Simulation summary

[DD-r2SCANH] wurtzite lithium chloride: theoretical bandgap energy = 9.7 eV; vs experiment: LiCl (Fm-3m): optical gap = 8.6 eV (lowest absorption peak)
[HSE06+D3] tetragonal MgHgZn₂Se₄ (I4̄): E_f = -0.8 eV/atom